Computed values

Compound, Symmetry, System, Theory, Remark, Result, experiment
CdAs2, I4122, -4.5% biaxial strain in the (110) plane, optPBE-vdW, -, strain energy 33.91 meV/atom; mean in-plane stress σ∥ (positive = tensile) -4.773 GPa, -
tetragonal BaMg₂PtAu, No. 107, -, MACE-MPA-0 (machine-learned potential), without LO-TO splitting, highest optical phonon frequency at Γ 239 cm⁻¹, -
rhombohedral BaZnAsI, No. 166, -, r²SCAN0, -, computed energy gap 1.8 eV, -
cubic Mg₂ScCu, No. 216, -, DFT (PBEsol), -, DOS near EF (about ±0.2 eV) 0.606 states/eV per atom; average band velocity magnitude at EF 3.839 10⁵ m/s; G_VRH 33.34 GPa; aggregate Young's modulus Y (VRH) 84.80 GPa; C11 84.63 GPa; C12 50.56 GPa, -
LuO2, C2/m, -, DFT (PBEsol), -, mean electronic dielectric constant ε∞ 4.338; directionally averaged long-wavelength refractive index 2.083, -
Ti2MoCu6, P6/mmm, -, mBEEF, -, E_f 0.0 eV/atom, -
orthorhombic In₂Ga₂AsSb₃, No. 25, biaxially strained by +1% in the (100) plane, SG4, without LO-TO splitting, highest optical phonon frequency at Γ 219 cm⁻¹, -
B2 TiCo, No. 221, "+3% (110) biaxial strain, out-of-plane dimension fixed", MEAM (force field), without LO-TO splitting, highest optical phonon frequency at Γ 307 cm⁻¹, -
triclinic LiI₂, No. 2, -, DFT (PBEsol), -, average volume per atom 36 Å^3/atom, -
trigonal ZnCd₅Te₆, No. 157, -, AM05, -, E_f -0.3 eV/atom, -
tetragonal Sc₄AuZn₃, No. 123, -, r2SCAN meta-GGA, -, E_f -0.5 eV/atom, -
MgZn2WAs4, I-42m, -, r2SCAN meta-GGA, -, lattice parameter a 5.830 Å; c 11.19 Å; calculated density 5.574 g/cm3; average nearest-neighbor distance 2.439 Å, -
Ba2TiFeO6, Fm-3m, -, DFT (PBEsol), doubtful, G_VRH 114.2 GPa; aggregate Young's modulus Y (VRH) 282.9 GPa; C11 306.7 GPa; C12 117.5 GPa; C44 129.5 GPa; Poisson's ratio νH in the Hill approximation 0.239, -
rhombohedral ordered ScGa₀.₅Al₁.₅, No. 166, -, DFT (PBEsol), -, DOS near EF (about ±0.2 eV) 0.574 states/eV per atom; G_VRH 73.17 GPa; aggregate Young's modulus Y (VRH) 173.9 GPa; C11 190.2 GPa; C12 43.15 GPa; C13 45.34 GPa, -
rhombohedral PdAl₄Si, No. 166, -, DFT (PBEsol), -, "ρab (phonon-limited, 300 K) 11.63 μΩ-cm; phonon-limited resistivity along the c axis at room temperature 28.60 μΩ-cm; electron-phonon coupling strength λ 0.480; electronic mean free path ℓ at room temperature 9.173 nm", -
trigonal RbAu₃Se₂, No. 164, -, PET-MAD-S 1.6+D3(BJ) (machine-learned potential), -, average volume per atom 28 Å^3/atom, volume = 28.17 Å³/atom (diffraction)